1. monoclinic Ca3BiMn4O12 (Pm): r2SCAN meta-GGA density 5.76 g/cm³, energy above competing phases 13 meV/atom, cohesive energy 5.17 eV/atom, states at Fermi level 0.12 per eV per atom
2. CuCd2InS4 (I-42m): r2SCAN meta-GGA density 4.75 g/cm³, energy above competing phases 11 meV/atom, cohesive energy 3.25 eV/atom
3. tetragonal CaPt2Al2 (I4/mmm): r2SCAN meta-GGA density 8.62 g/cm³, energy above competing phases -25 meV/atom, cohesive energy 5.24 eV/atom, states at Fermi level 0.39 per eV per atom
4. rock-salt magnesium monosulfide (Fm-3m): r²SCAN+rVV10 density 2.69 g/cm³, energy above competing phases -847 meV/atom, cohesive energy 4.14 eV/atom [expt.: density 2.66 g/cm³ (calculated from X-ray cell), cohesive energy 4.04 eV per atom (with the zero-point energy taken out)]
5. η-trimanganese dinitride: r2SCAN meta-GGA density 6.05 g/cm³, energy above competing phases -47 meV/atom, cohesive energy 4.44 eV/atom, states at Fermi level 0.28 per eV per atom
6. monoclinic RhAs2 (rhodium diarsenide) (P21/c): r2SCAN meta-GGA density 8.00 g/cm³, energy above competing phases -64 meV/atom, cohesive energy 4.28 eV/atom [expt.: density 8.09 g/cm³ (CoSb2 type, pycnometry)]
7. tetragonal Sn2GeSi (I-42d): r²SCAN+rVV10 density 5.08 g/cm³, energy above competing phases 88 meV/atom, cohesive energy 3.86 eV/atom
8. cubic Fe2AlSi (Pm-3m): r2SCAN meta-GGA density 6.44 g/cm³, energy above competing phases 29 meV/atom, cohesive energy 4.65 eV/atom, states at Fermi level 0.65 per eV per atom
9. trigonal Y3Te2 (P-3m1): r²SCAN+rVV10 density 5.65 g/cm³, energy above competing phases 112 meV/atom, cohesive energy 4.78 eV/atom, states at Fermi level 0.60 per eV per atom
10. tetragonal LaMn2P2 (I4/mmm): r2SCAN meta-GGA density 5.57 g/cm³, energy above competing phases 9 meV/atom, cohesive energy 4.48 eV/atom, states at Fermi level 0.45 per eV per atom
11. trigonal RbLiSnF6 (P-31c): r²SCAN+rVV10 density 3.65 g/cm³, energy above competing phases 42 meV/atom, cohesive energy 4.25 eV/atom
12. rhombohedral Sr3Ga2O6 (R3c): r2SCAN meta-GGA density 4.69 g/cm³, energy above competing phases 19 meV/atom, cohesive energy 5.20 eV/atom